Calculated properties

Formula  Space group  System  experimental value  Functional  Remark  Result
rhombohedral Mg1 S2 Se2 Sn3  R3m  -  -  r2SCAN meta-GGA  -  formation enthalpy -0.65 eV per atom
monoclinic Ge1 Si2  P2/m  -  -  r2SCAN meta-GGA  -  volume per atom 20.9 Å³/atom
Ba3Sc2ZrO9  P-3m1  +1.5% biaxial strain in the (11-20) plane  -  HSE06 hybrid DFT  -  volume per atom 14.9 Å³/atom
cubic Co4 Hf3 V1  Im-3m  -  -  PBEsol+SOC  doubtful: it includes the strain energy of another functional's geometry  ΔH_mix relative to CoV (Pm-3m) and CoHf (Pm-3m) 38.79 meV per atom
orthorhombic F8 Mg1 Sr1 Zn2  Cmmm  biaxially strained by +1.6% in the (001) plane  -  r2SCAN meta-GGA  -  cell length a 6.799 Å; unit-cell edge length b 7.144 Å; lattice constant c 6.568 Å; theoretical density 4.108 g/cm^3; mean nearest-neighbour distance 2.059 Å; shortest Zn–neighbor distance in the first coordination shell 1.994 Å
triclinic Br1 Cl3 Cs1 O1 V1  P1  -  -  r2SCAN+D3(BJ)-ATM  doubtful: it includes the strain energy of another functional's geometry  ΔH_mix relative to CsVOCl₄ (C2) and CsVOBr₄ (C2) 2.169 meV per atom
anatase-type TaNO  -  biaxially strained by +1.5% in the (001) plane  unstrained TaNO (P21/c): volume = 10.76 Å³/atom (diffraction)  DFT (PBEsol)  -  volume per atom 13.1 Å³/atom
monoclinic Cd1 K2 S1 Te3 Th1  Pm  -  -  DFT (PBEsol)  -  volume per atom 34.7 Å³/atom
rhombohedral As1 K1 Li1 Na1  R3m  -  -  TASK  -  m_e* 0.30 m_0
orthorhombic Mo9 Nb1 W2  Immm  biaxially strained by +1.5% in the (010) plane  -  r2SCAN+SOC  -  volume per atom 16.1 Å³/atom
rhombohedral Al3 Mo2 Ni1  R-3m  -  -  HSE06 hybrid DFT  -  lowest ω_opt(Γ) (< 0 if imaginary) 144.2 cm^-1
orthorhombic N  Immm  P = 3 GPa  N2 (Pa-3): optical gap = 8.5 eV (film, 6 K, VUV absorption)  DFT-LDA  -  calculated energy band gap 5.52 eV